Calculated properties

crystal	symmetry	case	functional	remark	result	measured
V4CN3	P2/m	-	r2SCAN	-	V/N 8.6 Å³ per atom	-
HgCu2Sr2O2Se2	I4/mmm	-	r2SCAN	without LO-TO splitting	highest-frequency Γ mode without LO–TO splitting 584 cm^-1	-
zinc silicon arsenide	R3m	+1% biaxial strain in the (11-20) plane	PET-MAD-S 1.6 (machine-learned potential)	-	lowest zone-centre optic mode frequency (negative when imaginary) 65.96 cm^-1	-
RhHgF6	R-3	-	mBEEF	-	net spin moment 0.12 Bohr magnetons per atom	-
In7PAs6	R3m	+1% uniaxial strain along [11-20]	PBEsol	without LO-TO splitting	highest-frequency Γ mode without LO–TO splitting 308 cm^-1	-
CuRhZrSc	F-43m	+0.75% biaxial strain in the (001) plane	PET-OMAD-S (machine-learned potential)	-	lowest zone-centre optic mode frequency (negative when imaginary) 71.23 cm^-1	-
V5Ta	P-3m1	-	r2SCAN+SOC	-	V/N 14.1 Å³ per atom	-
ZnCd3Se4	R3m	at 2 GPa	HSE06	-	calculated band gap 1.64 eV	-
Au4Ru2Sc3Zr3	I4/mmm	-	PBEsol	-	elastic tensor component C33 188.4 GPa; elastic tensor component C44 52.52 GPa; isotropic Poisson ratio (VRH) 0.362; aggregate compressional wave velocity VP 4.407 km s⁻¹; transverse sound velocity vt of the polycrystalline aggregate 2.051 km s⁻¹; Debye temperature from elastic wave velocities 261.4 K	-
InTi3	Pm-3n	-	LDA	-	calculated band gap 0.00 eV	-
chalcopyrite MgSiSb2	-	-	HSE06	-	highest Γ-point phonon frequency of the simulation cell 348.1 cm^-1	-
InYN2	I-42d	-	mTASK	-	calculated Eg^dir 2.934 eV	-
Bi2MgO6	P-31m	-	HSE12s	-	calculated Eg^dir 2.042 eV	Bi2MgO6 (trirutile, P42/mnm): band gap 1.61 eV
VHf3O8	Immm	-	AM05	doubtful: it includes the strain energy of another functional's geometry	mixing enthalpy with respect to P42/mnm VO2 and P42/mnm HfO2 70.17 meV atom⁻¹	-
NiCoGe2Si2	R-3m	-	vdW-DF-C09	doubtful: it includes the strain energy of another functional's geometry	formation energy from the elements -0.29 eV per atom	-
molybdenum nickel boride	Immm	-	r2SCAN	-	D_calc 8.852 g/cc; mean NN distance 2.081 Å; lattice parameter along the a axis 3.178 Å; b 4.541 Å; lattice constant c 7.078 Å; ⟨dNN⟩ (Ni site, 4-fold coordination) 2.084 Å	density 8.836 g/cm³, a = 3.18, b = 4.55, c = 7.07 Å (diffraction, on the paper's own axes)
beta-cristobalite AlPO4	F-43m	-	PBEsol+U	-	lowest zone-centre optic mode frequency (negative when imaginary) -81.51 cm^-1	-
InGaPSb	Pmn21	-	PET-OMat-S (machine-learned potential)	-	formation energy from the elements -0.16 eV per atom	-
Al2Sc2Y3N7	R-3m	-	EV93	-	hole effective mass (harmonic mean over directions) 0.464 mₑ	-
AuSc5S8	F-43m	-	r2SCAN+SOC	-	calculated band gap 1.08 eV	-
RhIrScSi2	I-4m2	-	SevenNet-l3i5 (machine-learned potential)	without LO-TO splitting	highest-frequency Γ mode without LO–TO splitting 486 cm^-1	-
K3TaS2Se2	Fmm2	on the lattice of Rb3TaS2Se2	PBEsol	-	lowest zone-centre optic mode frequency (negative when imaginary) 41.49 cm^-1; direction-averaged optical dielectric constant 3.788; n_avg (long-wavelength limit, mean over directions) 1.946	-
magnesium hexafluorostannate	Fm-3m	-	LDA	-	bulk modulus 88 GPa	-
Al4NP3	Amm2	-	PET-MAD-S 1.6 (machine-learned potential)	-	lowest zone-centre optic mode frequency (negative when imaginary) 116.3 cm^-1	-
Ga4NP2Sb	P-4m2	-	r2SCAN	-	formation energy from the elements -0.22 eV per atom	-
GaB3N4	Pm	-	PET-MAD-S 1.6 (machine-learned potential)	-	formation energy from the elements -0.87 eV per atom	-
In4Pd3Ni	Im-3m	-	r2SCAN	-	D_calc 10.22 g/cc; mean NN distance 2.806 Å; lattice parameter along the a axis 6.480 Å; mean Pd–neighbor distance (8 nearest neighbors) 2.806 Å; mean Ni–neighbor distance (8 nearest neighbors) 2.806 Å	-
L12 Pd3Ti	-	-1.5% biaxial strain in the (111) plane	PBEsol	-	V/N 14.2 Å³ per atom	unstrained Pd3Ti (Pm-3m): volume 13.94 Å³/atom (diffraction)
SnK2H6	Fm-3m	-	PBEsol	-	hole effective mass (harmonic mean over directions) 0.733 mₑ; GH 8.76 GPa; E_Hill 22.27 GPa; elastic tensor component C11 25.90 GPa; elastic tensor component C12 11.46 GPa	-
AlGa3CO4	Cc	-	r2SCAN	-	V/N 13.3 Å³ per atom	-
Sn2Ge2S3Se	Cm	-	WC	doubtful: it includes the strain energy of another functional's geometry	formation energy from the elements -0.36 eV per atom	-
sphalerite (zinc sulphide)	-	-	PBEsol	without LO-TO splitting	highest-frequency Γ mode without LO–TO splitting 280 cm^-1	highest zone-centre phonon 277.5 cm⁻¹ (16 K, Raman scattering)